Calculated properties

GGA-PBEsol run on AlB2N3 (Imm2), at 8 GPa finished: V/N = 7 A^3/atom
MACE-MPA-0 (machine-learned potential) run on Na2SbInTe4 (P2/m) finished: V/N = 32 A^3/atom
PET-OMAD-S (machine-learned potential) run on half-Heusler SnAuSc, at 6 GPa finished: V/N = 21 A^3/atom [experiment: SnAuSc (F-43m) at ambient pressure: volume 22.04 Å³/atom (diffraction)]
GGA-PBEsol run on Li2RbCsI4 (Imm2), -2% biaxial strain in the (100) plane finished: V/N = 39 A^3/atom
r²SCAN run on GaAgPd4P (P4/mmm) finished: V/N = 15 A^3/atom
GGA-PBEsol run on CsRb2YI6 (R3) finished: V/N = 52 A^3/atom
LDA run on SnGe2C (R3m), at 2 GPa finished: V/N = 18 A^3/atom
GGA-PBEsol run on Ca4Sr2TeS5 (C2) finished: V/N = 25 A^3/atom
B1WC run on FrRb2Ag3Sb2 (R-3m) finished: V/N = 34 A^3/atom
HSE run on Ba2Ca2Au4As3P (Cm), at 2 GPa finished: V/N = 24 A^3/atom
PET-OMat-S (machine-learned potential) run on In4P3As (R3m) finished: V/N = 27 A^3/atom
PET-OMat-S (machine-learned potential) run on MgRh3Ca2 (R-3m) finished: V/N = 19 A^3/atom